{"compound": "Gd2NiAs2", "space_group": "P63/mmc", "method": "r²SCAN", "cell volume per atom [Å3/atom]": 21.2}
{"compound": "Ca3TeO6", "space_group": "P21/c", "method": "r²SCAN", "shear modulus G [GPa]": 69, "Young's modulus [GPa]": 175}
{"compound": "Sr2Bi2Te5", "space_group": "P-3m1", "system": "temperature: 600, bands: hse06, carriers: electrons, doping: 19", "method": "r2SCAN's bands fitted to HSE06's (without spin-orbit coupling)", "HSE06 bandgap used in the calculation [eV]": 1.08}
{"compound": "MgMo3S4", "space_group": "P-1", "method": "r²SCAN", "compression modulus [GPa]": 93}
{"compound": "AgZnGaTe3", "space_group": "C2221", "method": "HSE06", "calculated minimum direct band gap [eV]": 1.46}
{"compound": "W3As2O12", "space_group": "P21/c", "method": "HSE06", "static dielectric constant ε0": 7.8}
{"compound": "IrB3", "space_group": "P63/mmc", "method": "r²SCAN", "calculated band-gap energy [eV]": 0.00}
{"compound": "LaBi3Ni4O12", "space_group": "P1", "method": "Boltzmann equation in r2SCAN+U", "relative contribution of phonon coherences to the lattice thermal conductivity at 300 K (BTE, r2SCAN+U) [%]": 20.49, "average phonon linewidth-to-frequency ratio at 300 K from the Boltzmann transport equation with r2SCAN+U [%]": 2.86}
{"compound": "KV3O7", "space_group": "Pmmn", "system": "temperature: 300", "method": "Boltzmann equation in r2SCAN", "remark": "without scattering by spins", "average lattice thermal conductivity at 300 K from the Boltzmann transport equation with r2SCAN [W m⁻¹ K⁻¹]": 1.41, "κ_lat along the lowest-conductivity axis (T = 300 K, r²SCAN) [W m⁻¹ K⁻¹]": 0.64, "lattice thermal conductivity anisotropy ratio κ_max/κ_min at 300 K (BTE, r2SCAN)": 2.93}
{"compound": "Ag2Mg2TeO6", "space_group": "C2/m", "method": "r2SCAN+rVV10", "shear modulus G [GPa]": 30, "Young's modulus [GPa]": 80}
{"compound": "In8Sb7As", "space_group": "F-43m", "method": "r²SCAN", "E_f [eV per atom]": -0.26}
{"compound": "Ca3ZnAl", "space_group": "Cmcm", "method": "vdW-DF-cx", "E_f [eV per atom]": -0.21}
{"compound": "AgMg2InS4", "space_group": "Cm", "method": "r2SCAN+rVV10", "phonon thermal conductivity κph in the direction where it is highest, from the Boltzmann equation with r2SCAN at 300 K [W m⁻¹ K⁻¹]": 2.36}
{"compound": "Na5Pd2Tl5(10-11)", "space_group": "R-3m", "method": "r²SCAN", "remark": "perhaps lowered by a distortion", "γ_surf [J/m^2]": 0.44}
{"compound": "ZrTeSe", "space_group": "P21/m", "system": "temperature: 300", "method": "Boltzmann equation in r2SCAN+rVV10", "remark": "relaxed again to a c axis 8% shorter than its try's", "average phonon broadening relative to mode frequency at 300 K from the BTE with the r2SCAN functional [%]": 1.76, "r2SCAN BTE coherent share of κ_lat at 300 K [%]": 1.36}
{"compound": "ordered Mg2In2.5Al0.5", "space_group": "P4/m", "method": "r²SCAN", "mass per unit volume [g/cm^3]": 5.15, "decomposition energy ΔEd (compound minus competing phases) [meV per atom]": 47, "cohesive energy per atom [eV per atom]": 2.31, "electronic density of states at the Fermi level N(EF) [per eV per atom]": 0.38}
{"compound": "Cu3W2O9", "space_group": "Pnma", "method": "r2SCAN+U with the gap of HSE06, with independent particles", "k_film(193 nm)": 0.38, "Re(ñ) of the film at 193 nm": 2.44}
{"compound": "Ba2NdAlO5", "space_group": "P21", "method": "a fit to the RPA's screening (on r2SCAN's bands)", "screening parameter μ [Å⁻¹]": 1.35}
{"compound": "Be2PbGeAs4", "space_group": "I-4", "system": "temperature: 300", "method": "HSE06", "largest eigenvalue of the κl tensor at 300 K (HSE06 + BTE) [W m⁻¹ K⁻¹]": 23.69, "Tr(κL)/3 of the isotope-pure crystal at 300 K from the phonon Boltzmann equation with HSE06 [W m⁻¹ K⁻¹]": 22.50, "proportion of heat-carrying phonon scattering due to 4-phonon interactions at 300 K (Peierls-Boltzmann equation, HSE06 hybrid functional) [%]": 6.8, "thermal-conductivity-weighted median phonon mean free path at 300 K from HSE06 BTE calculations [nm]": 374.9, "κL along a at 300 K (HSE06, BTE) [W m⁻¹ K⁻¹]": 23.69, "BTE-calculated LTC along the b axis at 300 K using HSE06 [W m⁻¹ K⁻¹]": 23.69}
{"compound": "AgCuGa2Te2Se2(12-1)", "space_group": "C2", "method": "r2SCAN+rVV10", "γ_surf [J/m^2]": 0.47}
{"compound": "Mg4Sb2O9", "space_group": "P-3c1", "method": "HSE06", "magnetic moment per atom [Bohr magnetons per atom]": 0.00}
{"compound": "ZrNi3Ga2", "space_group": "P63/mmc", "method": "r²SCAN", "mass per unit volume [g/cm^3]": 8.30, "decomposition energy ΔEd (compound minus competing phases) [meV per atom]": 3, "cohesive energy per atom [eV per atom]": 4.74, "electronic density of states at the Fermi level N(EF) [per eV per atom]": 0.51}
{"compound": "LaGaTe2", "space_group": "R-3m", "method": "r2SCANh, of the electrons alone, at long wavelengths", "linear birefringence": 0.000, "refr. index": 3.059}
{"compound": "GaS2", "space_group": "P-1", "method": "r2SCAN+D4", "shear modulus G [GPa]": 15, "Young's modulus [GPa]": 38}
{"compound": "Ca4Ni3In16", "space_group": "Pmm2", "method": "r²SCAN", "mass per unit volume [g/cm^3]": 6.74, "decomposition energy ΔEd (compound minus competing phases) [meV per atom]": 24, "cohesive energy per atom [eV per atom]": 3.00, "electronic density of states at the Fermi level N(EF) [per eV per atom]": 0.36}
{"compound": "β-Ga2O3", "space_group": "C2/m", "method": "r2SCANh", "cell volume per atom [Å3/atom]": 10.4, "expt.": "volume = 10.44 Å³/atom (273 K, diffraction)"}
{"compound": "DyPaO4", "space_group": "P4/mmm", "method": "r²SCAN", "cell volume per atom [Å3/atom]": 12.8}
{"compound": "Hg2ZnTe2S", "space_group": "Cmc21", "method": "strained cells' stresses (r2SCAN+rVV10)", "longitudinal modulus used as AMSET input [GPa]": 75}
{"compound": "Y2Ga", "space_group": "Pnma", "method": "r2SCAN+rVV10, with independent particles", "k_film(193 nm)": 1.92, "Re(ñ) of the film at 193 nm": 1.45}
{"compound": "AgCd2AlSe4", "space_group": "I-42m", "method": "PBEsol, with HSE06's band energies", "percentage of hole resistivity due to acoustic phonon scattering (rounded to the nearest 5%) [%]": 5, "hole transport relaxation time τh [fs]": 16, "hole mobility parallel to the c axis of a uniaxial crystal [cm²/Vs]": 38, "full-matrix-element hole mobility along the axis where it is largest [cm²/Vs]": 38, "thermopower magnitude at a hole density of 10¹⁸ cm⁻³ from the same model [uV/K]": 500, "density of states effective mass m*d of holes from HSE06 bands [m0]": 1.55}
{"compound": "Ba7In3O2", "space_group": "I4/mmm", "method": "r2SCAN+rVV10", "largest local moment [Bohr magnetons]": 0.57, "μ_0M_s [T]": 0.00, "magnitude of the spin polarisation of the Fermi-level density of states [%]": 0.00, "lowest energy among non-FM spin configurations, referenced to FM [meV per magnetic atom]": -6}
{"compound": "TaGe2", "space_group": "P6222", "system": "(11-20) surface", "method": "r²SCAN", "γ_surf [J/m^2]": 1.54}